{"formula": "Se4SnZr", "case": "nanosheet", "xc": "DFT (PBE)", "unit-cell parameter a [Å]": 3.783, "cell parameter along the b axis [Å]": 6.780, "nearest-neighbor distance averaged over all atoms [Å]": 2.717, "z_max − z_min of the atomic positions [Å]": 3.205, "shortest Se–neighbor distance in the first coordination shell [Å]": 2.705, "maximum first-shell bond length around selenium [Å]": 2.809}
{"formula": "rhombohedral Sb", "sg": "R-3m", "case": "at 1.5 GPa", "xc": "SevenNet-l3i5 (machine-learned potential)", "min. optical phonon freq. at Γ (imag. as negative) [1/cm]": 93.98}
{"formula": "CrN3TiZr", "sg": "P3m1, #156", "xc": "DFT-LDA", "DOS within ~0.2 eV of EF [states/eV per atom]": 0.428, "degree of spin polarisation around EF [%]": 11.39, "largest local spin magnetic moment μ_spin [μ_B]": 2.170}
{"formula": "Mn3Te4Zn", "sg": "P-3m1, #164", "case": "constrained to the CdMn3Te4 lattice", "xc": "DFT (PBEsol)", "DOS within ~0.2 eV of EF [states/eV per atom]": 0.657, "degree of spin polarisation around EF [%]": -4.52, "largest local spin magnetic moment μ_spin [μ_B]": 3.799}
{"formula": "PW", "sg": "P-6m2, #187", "xc": "PW91", "remark": "without LO-TO splitting", "highest-frequency Γ mode without LO–TO splitting [1/cm]": 390}
{"formula": "Al2Hg2Li", "sg": "P4/nmm, #129", "xc": "DFT (PBEsol)", "cell volume per atom [Å³/atom]": 21.0}
{"formula": "CLi2Mg2O", "sg": "R3m, #160", "xc": "PBE+D3", "calculated band gap [eV]": 0.00}
{"formula": "Ta3Mo2C5", "sg": "Immm", "xc": "DFT (PBE)", "DOS within ~0.2 eV of EF [states/eV per atom]": 0.457, "VRH shear modulus G [GPa]": 194.3, "E_Hill [GPa]": 486.3}
{"formula": "Se3Y2", "sg": "R-3m, #166", "xc": "PBE0@PBE", "calculated band gap [eV]": 3.08}
{"formula": "CdPbSeTe", "sg": "R3m, #160", "case": "+3% [11-20] uniaxial strain, lateral dimensions fixed", "xc": "HSE06 hybrid DFT", "calculated band gap [eV]": 0.56}
{"formula": "NbMoN2", "sg": "P-3m1", "xc": "PET-OMAD-S (machine-learned potential)", "remark": "without LO-TO splitting", "highest-frequency Γ mode without LO–TO splitting [1/cm]": 584}
{"formula": "C4GeSn5", "sg": "P3m1, #156", "xc": "PET-OMAD-S (machine-learned potential)", "remark": "doubtful: it relaxed to a cell whose proportions differ from the given one's by over 8%", "elastic constant C44 [GPa]": 39.66, "νH": 0.308, "longitudinal acoustic velocity (polycrystalline average) [km/s]": 4.984, "polycrystalline transverse sound velocity [km/s]": 2.625, "θD from the mean sound velocity [K]": 334.1}
{"formula": "WReO6", "sg": "P4/mmm", "xc": "MACE-MPA-0 (machine-learned potential)", "min. optical phonon freq. at Γ (imag. as negative) [1/cm]": -42.29}
{"formula": "Li2ZrMoO6", "sg": "R3", "xc": "DFT (PBE)", "remark": "without LO-TO splitting", "highest-frequency Γ mode without LO–TO splitting [1/cm]": 837}
{"formula": "CdHg3Zn2S6", "sg": "P3m1", "xc": "PET-MAD-S 1.6 (machine-learned potential)", "cell volume per atom [Å³/atom]": 23.7}
{"formula": "MgO4Zn3", "sg": "P4/mmm, #123", "xc": "DFT (PBE)", "remark": "doubtful: it includes the strain energy of another functional's geometry", "ΔHf [eV/atom]": -1.58}
{"formula": "O6Pb2TiZr", "sg": "Pmm2, #25", "case": "+1% biaxial strain in (001), no Poisson relaxation", "xc": "LDA+U", "CBM effective mass [m_0]": 0.32}
{"formula": "Ge2MoNiPd2", "sg": "P-4m2, #115", "xc": "MACE-MPA-0 (machine-learned potential)", "elastic constant C44 [GPa]": 20.41, "νH": 0.416}
{"formula": "CuAu-type GaInP2", "xc": "DFT (PBE)", "cell volume per atom [Å³/atom]": 23.5}
{"formula": "Ge3Si5", "sg": "Amm2, #38", "case": "+2% biaxial strain in (100), no Poisson relaxation", "xc": "DFT (PBE)", "remark": "doubtful: the gap is so narrow that the bands may be inverted", "hole effective mass mh* harmonically averaged over directions [m_0]": 0.132}
{"formula": "defect chalcopyrite Ga2S4Zn", "xc": "r2SCAN+D3(BJ)", "remark": "doubtful: it includes the strain energy of another functional's geometry", "ΔHf [eV/atom]": -0.96}
{"formula": "cubic BaO3Zr", "sg": "Pm-3m, #221", "xc": "r2SCAN meta-GGA", "low-frequency dielectric constant": 54.1, "experiment": "static permittivity = 43 (cubic perovskite)"}
{"formula": "AlGaN2", "sg": "Cm, #8", "case": "Cm atomic arrangement with 56% mixed pairs", "xc": "optB88-vdW", "remark": "doubtful: it includes the strain energy of another functional's geometry", "relative energy vs. the Cm ordering with 50% heteroatomic pairs [meV per atom]": -1.408}
{"formula": "Na3NbS4", "sg": "I-43m, #217", "xc": "DFT (PBE)", "cell volume per atom [Å³/atom]": 23.3}
{"formula": "AlGaInO6Sc", "sg": "Cm, #8", "case": "(001) biaxial strain, ε = -1.5%", "xc": "DFT (PBEsol)", "CBM effective mass [m_0]": 0.33}
{"formula": "TiPtSe2Te2", "case": "sheet", "xc": "r2SCAN meta-GGA", "calculated band gap [eV]": 0.00}
{"formula": "FeB-type NiY", "sg": "Pnma, #62", "xc": "DFT (PBEsol)", "cell volume per atom [Å³/atom]": 19.3, "experiment": "volume = 20.34 Å³/atom (diffraction)"}
{"formula": "InGaO3", "sg": "Cm", "xc": "DFT (PBEsol)", "shortest Ga–neighbor distance in the first coordination shell [Å]": 1.872, "maximum first-shell bond length around gallium [Å]": 2.092}
{"formula": "BiGaSe2Te", "sg": "R3m, #160", "xc": "optB88-vdW", "remark": "doubtful: it includes the strain energy of another functional's geometry", "ΔHf [eV/atom]": -0.31}
{"formula": "AlGa2NP2", "sg": "Imm2, #44", "xc": "PW91", "ΔHf [eV/atom]": -0.45}
{"formula": "rock salt SSc", "sg": "Fm-3m, #225", "xc": "PET-OMAD-S (machine-learned potential)", "ΔHf [eV/atom]": -2.03, "experiment": "formation enthalpy = -413 kJ/mol (NaCl type, 298 K)"}
{"formula": "Ge2Pt6Si", "sg": "P-6, #174", "case": "-2.4% biaxial strain in (11-20), no Poisson relaxation", "xc": "DFT (PBEsol)", "DOS within ~0.2 eV of EF [states/eV per atom]": 0.187, "energy difference ΔE with respect to the unstrained lattice [meV per atom]": 25.74, "average in-plane stress (σxx + σyy)/2 (tensile > 0) [GPa]": -12.36}